DFT results

Task: estimate the MEAM (force field) result for PtNi (No. 166).
Answer: volume per atom 13 Å3/atom

Q: What does r2SCAN give for Al2TaNbO8 (Immm)?
A: The average distance between Ta and its 6 nearest neighbours is 1.978 Å.

Task: estimate the HLE16 result for Cs2Li2ThO4 (No. 12).
Answer: mean high-frequency relative permittivity 3.202 and direction-averaged n(0) 1.789

Task: estimate the PET-OMAD-S (machine-learned potential) result for InGa6As7 (No. 160).
Answer: modulus of rigidity (Hill average) 34.12 GPa, Young's modulus (Voigt–Reuss–Hill average) 86.19 GPa, elastic constant C11 112.2 GPa, elastic constant C12 37.11 GPa, elastic constant C13 30.62 GPa and elastic constant C33 125.1 GPa

Q: What does PET-OMAD-S (machine-learned potential) give for CsAuCdSe2 (Cmme) (-1.5% biaxial strain in the (001) plane)?
A: The strain energy per atom is 1.097 meV/atom and the ⟨σ_∥⟩ (tension positive) is -0.402 GPa.

Q: What does HSEsol give for SrYAg2 (No. 123) (remark: doubtful: the average over energy may be far from the value at the Fermi level itself, and can even change the other way)?
A: The N(E) within ~0.2 eV of E_F is 0.663 states/eV per atom.

Q: What does r2SCAN give for MoGe2 (No. 180) (remark: without LO-TO splitting)?
A: The top zone-centre optical mode is 252 cm^-1.

Q: What does HSE06+D3(BJ) give for TaPt2S3Te2Se (Cm)?
A: The formation energy is -0.6 eV atom⁻¹.

Task: estimate the LDA result for Cu2Sb-type MnAlGe.
Answer: N(E) within ~0.2 eV of E_F 0.606 states/eV per atom, spin polarisation in the vicinity of the Fermi level -29.11 % and highest spin moment of any atom 2.037 μ_B
In the lab, MnAlGe (P4/nmm) shows an ordered moment of 1.7 μB (Cu2Sb type, for Mn, M(I) site).

Task: estimate the vdW-DF2 result for Sn2Ge4SiC (No. 42) (under uniaxial strain of +2.4% in the [001] direction).
Answer: N(E) within ~0.2 eV of E_F 0.123 states/eV per atom, strain energy per atom 2.886 meV/atom and stress along the uniaxial loading direction (positive for tension) 1.602 GPa

Task: estimate the r²SCAN+D3(BJ)-ATM result for HgMoO4 (C2/c) (remark: without LO-TO splitting).
Answer: top zone-centre optical mode 931 cm^-1

Q: What does r2SCAN give for Ag2SnSb2 (No. 166)?
A: The formation energy is 0.2 eV atom⁻¹.

Q: What does r²SCAN+SOC give for PdCu2Sn4 (No. 166)?
A: The formation energy is -0.1 eV atom⁻¹.

Q: What does N12 give for ordered W0.5Mo0.5O3 (No. 160) (under 6 GPa pressure)?
A: The volume per atom is 13 Å3/atom.

Q: What does r2SCAN give for MgOsO4 (No. 30)?
A: The theoretical density is 7.261 g/cm3, the average nearest-neighbor distance ⟨d_NN⟩ is 1.892 Å, the a-axis lattice constant is 5.064 Å, the b-axis lattice constant is 4.529 Å and the average of the 6 shortest interatomic distances from the Os site is 1.910 Å.

Q: What does optB88-vdW give for δ-YH2 (Fm-3m)?
A: The volume per atom is 12 Å3/atom.
As measured, YH2 (Fm-3m) has a volume of 11.71 Å³/atom (diffraction).

Task: estimate the r2SCAN result for Al3Si2N3O4 (No. 119).
Answer: formation energy -1.4 eV atom⁻¹

Q: What does PET-OMat-S (machine-learned potential) give for Ba2SeSI2 (No. 5)?
A: The highest Γ-point phonon frequency of the simulation cell is 372.7 cm^-1 and the enthalpy of mixing ΔH_mix from the C2/m end members BaSI and BaSeI is 9.553 meV/atom.

Q: What does LDA (VWN) give for rhombohedral WS2 (under biaxial strain of +4.5% in the (0001) plane, other dimensions fixed)?
A: The computed E_g is 0.3 eV.
In experiments on unstrained WS2 (3R, R3m), the optical gap is 2.07 eV.

Task: estimate the SevenNet-l3i5 (machine-learned potential) result for Ti2AgNiAl2 (No. 187).
Answer: volume per atom 15 Å3/atom

Q: What does PET-MAD-S 1.6 (machine-learned potential) give for CuGa3As2Se2 (No. 115) (under 3 GPa pressure) (remark: without LO-TO splitting)?
A: The top zone-centre optical mode is 282 cm^-1.

Task: estimate the r2SCAN result for Mg2Cd3S3Te2 (No. 160) (under uniaxial strain of -1.6% in the [11-20] direction).
Answer: strain energy per atom 1.083 meV/atom and stress along the uniaxial loading direction (positive for tension) -0.775 GPa

Task: estimate the HSE03 result for RbYSnBr6 (P312) (on the lattice of RbScSnBr6).
Answer: computed E_g 4.1 eV

Task: estimate the HSE06 result for CuAu-ordered CuInS2 (P-4m2) (+1% biaxial strain in the (001) plane).
Answer: volume per atom 22 Å3/atom
In experiments on unstrained CuInS2 (I-42d), the volume is 21.04 Å³/atom (diffraction).